| Formula | Symmetry | Case | Functional | Remark | Result | measured |
|---|---|---|---|---|---|---|
| ordered Hg0.5Zn0.5Se | P3m1 | - | DFT-HSE06 | - | calculated electronic band gap 0.76 eV | - |
| monoclinic CuMnO2 | - | +1.5% uniaxial strain along [010] | DFT-PBEsol | - | lattice parameter a 5.494 Å; b lattice parameter 2.919 Å; c-axis lattice parameter 5.828 Å; density ρ 5.509 g/cm^3; average nearest-neighbor distance ⟨dNN⟩ 1.849 Å; shortest O–neighbor distance in the first coordination shell 1.819 Å | CuMnO2 (C2/m): a = 5.592, b = 2.883, c = 5.892 Å (on the paper's own axes); unstrained CuMnO2 (crednerite, C2/m): density 5.3 g/cm³ |
| Y3GaN4 | R-3m | on the lattice of Y3ScN4 | vdW-DF-cx | - | calculated smallest direct gap 1.265 eV | - |
| NbW3S3Se5 | Pm | +3.6% biaxial strain in the (001) plane | GFN1-xTB (tight binding) | - | average volume per atom 18.9 Å³ per atom | - |
| SmLa | R-3m | -0.75% uniaxial strain along [1-100] | PET-OMat-S (machine-learned potential) | - | strain energy per atom 0.207 meV per atom; uniaxial tensile stress (negative in compression) -0.257 GPa | - |
| FeCo2PtNi4 | P-4m2 | - | r²SCAN+rVV10 | doubtful: it includes the strain energy of another functional's geometry | formation energy per atom -0.08 eV per atom | - |
| double perovskite LiSr2ReO6 | Fm-3m | - | HSE06@PBE | - | calculated electronic band gap 3.43 eV | - |
| ordered CdSe0.5Te0.5 | P3m1 | -3% uniaxial strain along [1-100], other dimensions held | AM05 | - | strain energy per atom 5.840 meV per atom; uniaxial tensile stress (negative in compression) -1.971 GPa | - |
| TiZrO4 | I-4m2 | - | DFT-PBE | - | density ρ 4.278 g/cm^3; average nearest-neighbor distance ⟨dNN⟩ 1.999 Å; lattice parameter a 3.919 Å; c-axis lattice parameter 10.26 Å; mean Ti-site bond distance (CN = 6) 1.993 Å | TiZrO4 (orthorhombic, Pbcn): density 5.15 g/cm³ (theoretical density from unit cell) |
| TaRhCo2 | P4/mmm | -0.75% biaxial strain in the (100) plane | DFT-PBEsol | - | calculated electronic band gap 0.00 eV | - |
| InHF2 | P4/mmm | +3% biaxial strain in the (001) plane, other dimensions held | DFT-r2SCAN | - | calculated smallest direct gap 2.456 eV | - |
| willemite-II silicon nitride | - | -2% biaxial strain in the (001) plane | GFN1-xTB (tight binding) | - | average volume per atom 10.2 Å³ per atom | unstrained Si3N4 (P63/m): volume 10.39 Å³/atom (150 K, diffraction) |
| In2Ga2SeTe3 | Fmm2 | -0.75% biaxial strain in the (001) plane | DFT (LDA) | - | average volume per atom 26.2 Å³ per atom | - |
| MgTiS3 | P1 | - | MACE-MPA-0 (machine-learned potential) | without LO-TO splitting | highest optical phonon frequency at Γ 419 cm^-1 | - |
| ordered Hf0.75Zr0.25O2 | Cmmm | - | PET-OMat-S (machine-learned potential) | - | average volume per atom 10.9 Å³ per atom | - |
| Hf3Ni2Si3 | Cmcm | -0.8% biaxial strain in the (010) plane | DFT-PBEsol | - | N(E) within ~0.4 eV of EF 0.483 states/eV per atom; strain energy per atom 1.669 meV per atom; average in-plane normal stress (+ tensile, − compressive) -2.256 GPa | - |
| In4Al2N5P | P3m1 | - | MACE-MPA-0 (machine-learned potential) | without LO-TO splitting | highest optical phonon frequency at Γ 684 cm^-1 | - |
| delta-titanium nitride | - | +1.5% uniaxial strain along [001] | PET-OMAD-S (machine-learned potential) | - | average volume per atom 9.4 Å³ per atom | unstrained TiN (Fm-3m): volume 9.49 Å³/atom (diffraction) |
| rock-salt rubidium bromide | Fm-3m | - | DFT-r2SCAN | - | direction-averaged hole mass mh (harmonic mean) 1.586 m₀ | - |
| LaScAl2O6 | P-3m1 | - | DFT-r2SCAN | - | conduction-band effective mass 2.33 m₀ | - |
| Sn2ZrHfO6 | R3m | - | MACE-MPA-0 (machine-learned potential) | - | formation energy per atom -2.64 eV per atom | - |
| InGaPAs | Pmm2 | - | DFT (LDA) | - | average volume per atom 23.4 Å³ per atom | - |
| ordered Cd0.5Zn0.5Cl2 | - | 2D sheet, +2% biaxial strain in its plane | DFT-HSE06 | - | calculated smallest direct gap 5.385 eV | - |
| B2NAs | P-6m2 | - | rev-vdW-DF2 | without LO-TO splitting | highest optical phonon frequency at Γ 1188 cm^-1 | - |
| W2MoCrN4 | P3m1 | - | PET-OMat-S (machine-learned potential) | - | formation energy per atom -0.41 eV per atom | - |
| TiV2 | Fd-3m | - | PET-OMat-S (machine-learned potential) | - | average volume per atom 15.0 Å³ per atom | - |
| Ag5AuSn2 | Amm2 | on the lattice of Cu5AuSn2 | DFT-PBEsol | - | N(E) within ~0.2 eV of EF 0.219 states/eV per atom | - |
| KBiZr2O6 | Amm2 | - | DFT-PBEsol | - | conduction-band effective mass 1.01 m₀ | - |
| Cd3Se2Te | P-3m1 | - | PBE+D3(BJ) | - | K0 62 GPa | - |
| ordered In0.5Ga0.5N | P3m1 | P3m1 order with 38% unlike pairs | DFT (LDA) | - | ΔE relative to the P3m1 ordered structure (25% unlike pairs) -0.392 meV per atom | - |
| CoPd | Pm | +2.25% shear strain between [001] and [010] | DFT-PBEsol | - | magnetization M 1.06 μB per atom | unstrained CoPd (alloy, Fm-3m): saturation moment per atom 1.165 μB (magnetic induction) |
| Al2B4N5Sb | Cm | - | rVV10 | - | density ρ 2.759 g/cm^3; average nearest-neighbor distance ⟨dNN⟩ 1.591 Å; lattice parameter a 14.50 Å; b lattice parameter 2.645 Å; c-axis lattice parameter 9.778 Å; cell angle beta (conventional cell) 112.0 deg | - |